C2N2Se3 (Pnma): theory against experiment

### Highest zone-center phonon (calculated without LO-TO splitting)
| source | value | notes |
|---|---|---|
| r2SCAN+D3(BJ) | 2186 cm⁻¹ | calculated |
| HSE06+D3(BJ) | 2251 cm⁻¹ | calculated |
| rVV10 | 2098 cm⁻¹ | calculated |
| LDA | 2135 cm⁻¹ | calculated |
| expt. | 2130 cm⁻¹ | powder, ATR FT-IR |

### Volume
| source | value | notes |
|---|---|---|
| r2SCAN+D3(BJ) | 21.07 Å³/atom | calculated |
| rVV10 | 21.09 Å³/atom | calculated |
| PET-OMAD-S+D3(BJ) (machine-learned potential) | 18.93 Å³/atom | calculated |
| LDA | 19.06 Å³/atom | calculated |
| r2SCAN+D4 | 21.25 Å³/atom | calculated |
| SevenNet-l3i5+D3(BJ) (machine-learned potential) | 20.31 Å³/atom | calculated |
| HSE06+D3(BJ) | 20.7 Å³/atom | calculated |
| expt. | 21.32 Å³/atom | 125 K, diffraction |